Simulation summary

GeSi$_{2}$O$_{6}$ (space group C222), (001)-plane biaxial strain: -1%; GGA-PBEsol; average volume per atom 14.5 A^3/atom
PdPt2 (space group P-3m1); GGA-PBE; density of states within about 0.2 eV of the Fermi energy 1.894 states/eV per atom; Fermi-surface average of v$_{F}$ 3.353 10⁵ m/s
zinc blende BP; GW (G₀W₀@PBE); calculated E$_{g}$^dir 4.308 eV; vs experimental value: BP (F-43m): smallest direct gap 4.25 eV (film, photo- and electroreflectance)
TlZnAg$_{6}$ (space group P4/mmm); PET-OMAD-S (machine-learned potential); shear modulus (VRH average) 21.88 GPa; Hill Young's modulus E$_{H}$ 60.83 GPa; elastic constant C$_{11}$ 110.3 GPa; elastic constant C$_{12}$ 83.72 GPa; elastic constant C$_{13}$ 85.01 GPa; elastic constant C$_{33}$ 102.1 GPa
Sn$_{4}$Cu$_{3}$Au$_{4}$Pd (space group C2/m), -3.6% uniaxial deformation along [001], cell otherwise fixed; r²SCAN (remark: doubtful); strain-induced change in total energy 12.35 meV per atom
HCrO2 (space group Pm), +2.4% uniaxial strain along [001]; RPBE; magnetization M 0.00 μB per atom
alpha-LiFeO2-type InLiO$_{2}$, (001) biaxial strain, ε$_{∥}$ = +3.6%, ε$_{⊥}$ = 0; GGA-PBEsol; lowest zone-center optical phonon frequency (negative if imaginary) 122.8 1/cm; average high-frequency dielectric constant 4.599; long-wavelength index of refraction (isotropic average) 2.145; extraordinary minus ordinary refractive index -0.021
NiRuZrSi$_{2}$ (space group I$\bar{4}$m2); PET-OMat-S (machine-learned potential) (remark: without LO-TO splitting); ω$_{max}$(Γ) 489 1/cm
Sn$_{4}$S$_{5}$Se$_{2}$Te (space group Cm), (001)-plane biaxial strain: +2.25%; GGA-PBEsol; average volume per atom 26.0 A^3/atom
Al$_{6}$Zn$_{3}$Nb$_{4}$Si$_{3}$ (space group Pmm2), (010) biaxial strain, ε$_{∥}$ = +2%, ε$_{⊥}$ = 0; GGA-PBEsol; density of states within about 0.4 eV of the Fermi energy 0.294 states/eV per atom; strain-induced change in total energy 10.92 meV per atom; mean in-plane stress (negative in compression) 5.815 GPa
Pt$_{3}$CoSi$_{4}$ (space group Pm), under +4.5% shear between [010] and [001]; LDA; density of states within about 0.2 eV of the Fermi energy 0.270 states/eV per atom
CuNaClI (space group P4/mmm); GGA-PBE; density of states within about 0.2 eV of the Fermi energy 0.082 states/eV per atom
VN (space group P6$_{3}$mc), (0001)-plane biaxial strain: +0.5%; optB88-vdW; average volume per atom 10.8 A^3/atom; vs experimental value: unstrained VN (Fm-3m): volume 8.77 Å³/atom (diffraction)
Al$_{4}$P$_{2}$AsSb (space group Pmm2), at a pressure of 8 GPa; CHGNet 0.3.0+D3(BJ) (machine-learned potential) (remark: doubtful: it relaxed to a cell whose proportions differ from the given one's by over 8%; without LO-TO splitting); ω$_{max}$(Γ) 412 1/cm
Pt$_{2}$Si$_{3}$ (space group P6$_{3}$/mmc), +2% uniaxial deformation along [1$\bar{1}$00], cell otherwise fixed; GGA-PBE; mean nearest-neighbor separation 2.492 angstrom; minimum first-shell distance around Pt 2.448 angstrom; longest Pt bond length in the first coordination shell 2.741 angstrom
AlSb (space group F-43m), -1.5% uniaxial strain along [001]; GGA-PBEsol; static k value 13.3; vs experimental value: unstrained AlSb (F-43m): static permittivity 11 (300 K)